formula	symmetry	case	theory	remark	result	lab value
Cd2ZnSSe2	Cm	+2% biaxial strain in the (100) plane	DFT (r2SCAN)	-	longest distance from S to its first shell of neighbours 2.590 Å; strain normal to the (100) plane -2.320 %	-
NiPtFe6	P4/mmm, #123	uniaxial [100] strain of -1.5%	DFT-PBEsol	-	density of states within about 0.2 eV of the Fermi level 1.027 states/eV per atom; spin polarisation near the Fermi level -51.55 %; largest spin moment on one atom 2.662 μB; energy relative to the unstrained cell 0.429 meV/atom; uniaxial stress, positive in tension -0.769 GPa	-
alpha-GeS	-	biaxially strained by -1.2% in the (100) plane	rev-vdW-DF2	-	hole mass (harmonic mean over directions) 0.451 m_e; energy relative to the unstrained cell 2.291 meV/atom; mean in-plane stress, positive in tension -1.362 GPa	unstrained GeS (orthorhombic layered, Pnma): hole mass = 1.59 m_e (along b, 77 K, ARPES)
ZnSnO2	Cmc2_1, #36	-	rev-vdW-DF2	-	formation energy -1.32 eV per atom	-
Mg2Sr	Fd-3m, #227	-	PET-OMAD-S (machine-learned potential)	-	energy relative to the P63/mmc structure 4.71 meV/atom	-
InB5As6	Cm, #8	-	DFT-PBEsol	-	mean distance to the nearest neighbour 2.112 Å; lattice constant a 6.125 Å; lattice constant b 10.62 Å; lattice constant c 6.109 Å; β of the conventional cell 109.4 °; mean distance from the B site to its 4 nearest neighbours 2.114 Å	-
Pd6FeMn	P4/mmm, #123	-	revTPSS	-	calculated band gap 0.00 eV	-
Bi5Al3In2	R3m, #160	-	PW91	-	volume 36.2 Å³ per atom	-
AuAsO2	R-3m, #166	-	DFT-PBE	-	density 8.500 g/cm³; mean distance to the nearest neighbour 2.096 Å; lattice constant a 3.298 Å; lattice constant c 18.90 Å; mean distance from the As site to its 6 nearest neighbours 2.193 Å	-
BiBaLi	P-62m, #189	uniaxial [0001] strain of +1%	DFT-PBE	-	volume 34.5 Å³ per atom	-
PdRuZrSi2	I-4m2, #119	-	PET-OMat-S (machine-learned potential)	-	shear modulus (Hill average) 83.78 GPa; Young's modulus (Hill average) 216.6 GPa; elastic constant C11 267.9 GPa; elastic constant C12 145.1 GPa; elastic constant C13 105.8 GPa; elastic constant C33 316.9 GPa	-
Al2B3N5	R3m, #160	-	DFT-PBEsol	-	calculated smallest direct gap 3.535 eV	-
tetragonal CuBa2Tl2O6	-	biaxially strained by +2.25% in the (100) plane	DFT-PBE	doubtful	mean in-plane stress, positive in tension 2.643 GPa	-
CrSBr	-	sheet, -1.2% uniaxial strain in its plane, at right angles to a shortest lattice vector	WC	-	ionization energy 5.91 eV	-
CsLi6BiO6	R-3m	-	revPBE+D3(BJ)	-	electron effective mass 0.45 electron masses	-
GaPO4	I-4, #82	uniaxial [110] strain of +3.6%	DFT (LDA)	doubtful	hole mass (harmonic mean over directions) 4.111 m_e	-
wurtzite InP	-	biaxially strained by -1% in the (0001) plane	WC	-	energy relative to the unstrained cell 2.243 meV/atom; mean in-plane stress, positive in tension -1.428 GPa	-
Al2SeS	-	nanosheet	PBE+D3(BJ)	-	ionization energy 5.97 eV	-
Bi2Sn2Te5	Cm, #8	-	PET-MAD-S 1.6 (machine-learned potential)	-	lowest optical phonon at the zone centre (negative if imaginary) 10.88 cm⁻¹	-
ZrSiC2	R3m, #160	-	DFT-PBEsol	-	volume 13.1 Å³ per atom	-
LiPtMg2	P6_3/mmc, #194	-	PET-OMAD-S (machine-learned potential)	without LO-TO splitting	highest zone-center phonon 434 cm⁻¹	-
NaMoCs2F6	Fm-3m, #225	+2.4% biaxial (111) strain at constant perpendicular cell length	DFT-PBE	-	calculated band gap 2.12 eV	-
ZnCdO2	P3m1, #156	biaxially strained by -1% in the (0001) plane	DFT-PBEsol	-	volume 13.8 Å³ per atom	-
In2SeS	P-6m2, #187	+3% biaxial (0001) strain at constant perpendicular cell length	PET-MAD-S 1.6+D3(BJ) (machine-learned potential)	without LO-TO splitting	highest zone-center phonon 263 cm⁻¹	-
YKS2	R-3m, #166	2 GPa	CHGNet 0.3.0+D3(BJ) (machine-learned potential)	-	volume 24.2 Å³ per atom	YKS2 (R-3m) at ambient pressure: volume = 25.54 Å³/atom (293 K, diffraction)
ScInGa2O6	P-3m1	-2% biaxial strain in the (10-10) plane	DFT-PBEsol	-	lattice constant c 11.64 Å; density 5.933 g/cm³; mean distance to the nearest neighbour 1.961 Å; shortest distance from In to its first shell of neighbours 2.166 Å; longest distance from In to its first shell of neighbours 2.196 Å; strain normal to the (10-10) plane 2.069 %	-
Sn2Li2C3	R3m, #160	-	PBE+D3	-	density of states within about 0.2 eV of the Fermi level 0.326 states/eV per atom	-
PbSiS3	R3c, #161	uniaxial [0001] strain of +1%	WC	-	volume 26.8 Å³ per atom	-
wurtzite BiIn	-	-	PET-OMat-S (machine-learned potential)	-	volume 40.3 Å³ per atom	BiIn (P4/nmm): volume = 29.88 Å³/atom (diffraction)
CrAlP2S6	-	nanosheet	DFT-PBEsol	-	mean distance to the nearest neighbour 2.174 Å; height between the outermost atoms 2.888 Å; lattice constant a 5.874 Å; mean distance from the Cr site to its 6 nearest neighbours 2.351 Å	-
In2Cu2S3Se	C2, #5	-	DFT-PBE	doubtful: the gap is so narrow that the bands may be crossed or inverted	calculated smallest direct gap 0.047 eV	CuInS1.5Se0.5 (alloy, I-42d): band gap = 1.3 eV (film, spray pyrolysis)
WTiO5	Amm2, #38	biaxially strained by +1.2% in the (001) plane	DFT-PBEsol	-	longest distance from W to its first shell of neighbours 1.989 Å; strain normal to the (001) plane -0.753 %	-